Computed values

When Au6Sn2Bi3Sb (gold tin bismuth antimonide) [Amm2] (+1.6% strain along the [001] axis, no transverse cell relaxation) is calculated with HSE06, the calculated energy band gap is 0.00 eV.

We ran PBEsol on Ni2RhAl4 [R-3m] (on the lattice of Ir2RhAl4) and found that its calculated energy band gap is 0.00 eV.

When NiHg8 [I4/mmm] (on the lattice of NiAu8) is calculated with PBEsol, the calculated energy band gap is 0.00 eV.

When In2Al5Sb6As [R3m] is calculated with HSE06, the calculated energy band gap is 0.57 eV.

When intermetallic CaLiGa3 [I-4m2] is calculated with rSCAN, the calculated energy band gap is 0.00 eV.

We ran MS2 on HfSn2S5Se [Cm] (at p = 1.5 GPa) and found that its calculated energy band gap is 0.80 eV.

As measured, Sc2O3 (Ia-3) has a band gap of 6.0 eV (approximate). When Sc2O3 [Pbcn] is calculated with HSE06, the calculated energy band gap is 5.41 eV.

As measured, RbTiPO5 (Pna21) has an optical gap of 3.35 eV (along b, polarized transmission). When RbTiPO5 [Pna21] is calculated with HSE06, the calculated energy band gap is 4.82 eV.